DFT results

hexagonal Zr4Ta3 (P6/mmm) was studied in DFT (r2SCAN), where its V/N equals 21.0 A^3/atom.

Within DFT (r2SCAN), orthorhombic Sr3H5F (Cmcm) is found to have a V/N of 15.7 A^3/atom.

Within DFT (r2SCAN), Zr2PdZn2 (C2/m) is found to have a V/N of 17.7 A^3/atom.

Within r2SCAN+rVV10, rhombohedral KPb2InCl6 (R3) is found to have a V/N of 30.6 A^3/atom.

trigonal LaPtAlO6 (P312) was studied in DFT (r2SCAN), where its V/N equals 13.0 A^3/atom.

Within DFT (r2SCAN), La3Ga5HfO14 (P321) is found to have a V/N of 13.4 A^3/atom.

BaRhS2 (Cmcm) was studied in r2SCAN+rVV10, where its V/N equals 24.4 A^3/atom.

Within DFT (r2SCAN), tetragonal V3W2Ru (P4/mmm) is found to have a V/N of 14.1 A^3/atom.

tetragonal Y4HfIr5 (P4/mmm) was studied in DFT (r2SCAN), where its V/N equals 19.4 A^3/atom.

Within DFT (r2SCAN), hexagonal FrAcO2 (P63/mmc) is found to have a V/N of 23.5 A^3/atom.

Within DFT (r2SCAN), tetragonal Ba2CuWO6 (I4/mmm) is found to have a V/N of 13.5 A^3/atom. In the lab, Ba2CuWO6 (I4/m) shows a volume of 13.37 Å³/atom (diffraction).

Within DFT (r2SCAN), tetragonal Sr2Mg4Ag3Zn (P-4m2) is found to have a V/N of 24.9 A^3/atom.

Within r2SCAN+U, monoclinic Ag2FeTeO6 (P21/c) is found to have a V/N of 11.4 A^3/atom.

orthorhombic Sr7Al4Sn9 (Fmm2) was studied in DFT (r2SCAN), where its V/N equals 31.1 A^3/atom.

Within DFT (r2SCAN), monoclinic Ba2Au6InGa (C2/m) is found to have a V/N of 26.0 A^3/atom.

Within r2SCAN+rVV10, triclinic Ca(ClO4)2·4H2O (P-1) is found to have a V/N of 10.1 A^3/atom.